First-principles data

compound; space group; system; theory; theoretical Eg^dir [eV]; experiment
Rb3BrI2; #123; in the Cs3BrI2 lattice; LDA (VWN); 3.048; -
sodium niobium oxide NaNbO3; #62; -; GLLB-SC; 4.286; NaNbO3 (Pbcm): smallest direct gap = 4.45 eV (295 K, spectroscopic ellipsometry)
InAlO3; P63/mmc; -; GW (G0W0 from PBEsol); 4.447; -
B6N5As; #155; -; r2SCAN+rVV10; 2.066; -
Si5P6O25; #148; ε_biax = +1.2% in the (0001) plane; HSE06@PBE; 7.494; -
tungsten selenide WSe2; #160; in the WS2 lattice; HSE06@PBE; 2.160; unstrained WSe2 (P63/mmc): smallest direct gap = 1.62 eV (spectroscopic ellipsometry)
lead bismuth tantalum oxide Pb2BiTaO6; #38; applied [001]–[100] shear of +2.25%; DFT-PBEsol; 1.820; -
BaSrF4; P4/nmm; +0.5% biaxial strain in the (001) plane; HSE06@PBE; 8.961; -